PbS (P4/nnc, No. 126) by optB86b-vdW → E_form -0.55 eV atom⁻¹ [experiment: PbS (Fm-3m): formation enthalpy -98 kJ/mol (give or take 0.023, at 298 K, by oxide melt solution calorimetry)]
Li5V2Fe4C2F5 (P4/nmm) by r2SCAN meta-GGA → E_form -1.86 eV atom⁻¹
Si7P8 (C2/m, No. 12) by HSE06 hybrid DFT → E_form -0.15 eV atom⁻¹
Al2CoCu3O6 (P63/mcm, No. 193) by r²SCAN+U → E_form -1.95 eV atom⁻¹
InZn2AgS4 (Pmn21, No. 31) by r2SCAN meta-GGA → E_form -0.77 eV atom⁻¹
Fe3Sn2S2 (R-3m) by r2SCAN meta-GGA → E_form -0.20 eV atom⁻¹
AlBO3 (Cmcm, No. 63) by r2SCAN meta-GGA → E_form -2.91 eV atom⁻¹
GaV2N (P63/mmc, No. 194) by r2SCAN meta-GGA → E_form -0.76 eV atom⁻¹
CaLiN (Pnma, No. 62) by r2SCAN meta-GGA → E_form -0.78 eV atom⁻¹ [experiment: formation enthalpy -217 kJ/mol, or -0.749 eV/atom (powder, high-temperature oxide melt drop solution calorimetry)]
Al5Zn12Na2 (R-3m, No. 166) by r2SCAN meta-GGA → E_form -0.04 eV atom⁻¹
GeSi7C8 (P63mc, No. 186) by HSE06 hybrid DFT → E_form -0.19 eV atom⁻¹
Al2Cu2Li5 (P-3m1, No. 164) by r2SCAN meta-GGA → E_form -0.12 eV atom⁻¹